Calculated properties

At the DFT (r2SCAN) level, Os3Ge4As3 (I4mm) shows a magnetic moment per atom of 0.0 μB/atom. According to hybrid DFT (HSE06), Ba2CoH5 (I4mm) has a computed smallest direct band-gap energy Eg,dir of 0.41 eV. According to the learned potential PET-MAD, at its own relaxed structure and not DFT's, SrMgTiO4 (Cm) has a MLIP-relaxed volume of 11.85 Å^3/atom, a formation energy from a machine learning potential at its own optimized geometries of -3.231 eV atom⁻¹ and a formation energy with respect to competing phases, with relaxations and energies from the same ML interatomic potential of 105 meV atom⁻¹. According to r2SCANh, silver hexathiohypodiphosphate (C2/m) has a volume of 23 Å^3/atom. As measured, Ag2PS3 (P212121) has a volume of 20.21 Å³/atom (diffraction). According to r2SCAN fit to orders, CuMnTeI (I212121) (transition: Néel) has a molecular-field Néel point (fit to ordered spin states) of 252 K, a Weiss temperature θ from a fit to spin-configuration energies of -252 K, a magnon bandwidth from energy mapping of 26 meV and a magnon velocity from energy mapping of 11.9 km/s. According to hybrid DFT (HSE06), TlAgSe (Pnma) has a computed band gap of 1.1 eV. According to DFT (r2SCAN), HfTiCr2Ge2 (P-62m) has a largest local moment of 2.42 μ_B, a spontaneous magnetization of 0.46 T and an absolute value of the spin polarization at EF of 18 %. According to hybrid DFT (HSE06), KAgPdO2 (Cmcm) has a ΔHf of -0.7 eV atom⁻¹. According to DFT (r2SCAN), VTeSe (P3m1) has a ΔHf of -0.7 eV atom⁻¹. At the r2SCAN+rVV10 level, Tl2HfCl6 (Fm-3m) shows a bulk modulus K of 23 GPa. According to DFT (r2SCAN), IrSn4 (I41/acd) has a ΔHf of -0.1 eV atom⁻¹. At the DFT (r2SCAN) level, V4O7(OH) (Pm) shows a largest local moment of 1.12 μ_B, a spontaneous magnetization of 0.48 T and a ferromagnetic stabilization energy relative to the lowest competing magnetic order of 66 meV per magnetic atom.